First-principles data

formula  space group  system  theory  remark  volume [Å³/atom]  experimental value
Ba3SeTe2  P-3m1  -  r²SCAN  -  41.4  -
HfGaSe  P4/nmm  -  MACE-MPA-0 (machine-learned potential)  -  19.0  -
Cs2NaAsBr5Cl  I4mm  -  r2SCAN-L  -  33.0  -
alpha-CdSO4  -  -  GGA-PBEsol  -  12.3  volume = 12.12 Å³/atom (diffraction)
WPdNi4  F-43m  -  PET-OMat-S (machine-learned potential)  -  12.1  -
Heusler NbRu2Al  -  -  r²SCAN  -  14.6  volume = 14.43 Å³/atom (diffraction)
InB2AlP4  Pm  -  r²SCAN  -  17.1  -
ScSb  P63/mmc  -  GGA-PBEsol  -  25.0  ScSb (Fm-3m): volume = 25.14 Å³/atom (diffraction)
InAl2B2N5  Imm2  -1.5% uniaxial strain along [001]  SOGGA11  -  9.0  -
WSSe  P-3m1  -2.4% biaxial strain in the (0001) plane  PET-OMat-S+D3(BJ) (machine-learned potential)  -  18.1  -
L12 Pt3Sn  Pm-3m  -  optB88-vdW  -  16.8  volume = 16.00 Å³/atom (diffraction)
Cu2Sb-type MnAlGe  P4/nmm  -2% biaxial strain in the (110) plane  HSE  doubtful  16.1  unstrained MnAlGe (P4/nmm): volume = 15.15 Å³/atom (diffraction)
PtInF6  C2/m  -  r2SCAN+rVV10  -  13.8  -
HfCoP  P-6m2  -  GGA-PBEsol  -  14.0  -
AgBO2  C2/m  -  GGA-PBEsol  -  12.3  -
CdHg2MgTe4  I-4  -  CAM-B3LYP  -  35.0  -
PdSnTe  F-43m  -  SevenNet-l3i5 (machine-learned potential)  -  24.8  -
half-Heusler TiCoAs  -  -  OFR2  -  14.2  -
HfSnO4  Cmmm  -  TM  -  12.4  -
MgRuCuSi  F-43m  -  AM05  -  12.9  -
SrAuCuGe2  I-4m2  +2.25% biaxial strain in the (001) plane  HSE12  -  20.6  -
FeCoNi2  P4/mmm  -2% biaxial strain in the (001) plane  r²SCAN  -  10.6  -
CsGaSe2  C2/c  at 1 GPa  r²SCAN  -  32.8  -
Zn2SiO4  I-42m  +1% uniaxial strain along [001]  GGA-PBEsol  -  12.3  unstrained Zn2SiO4 (R-3): volume = 12.42 Å³/atom (diffraction)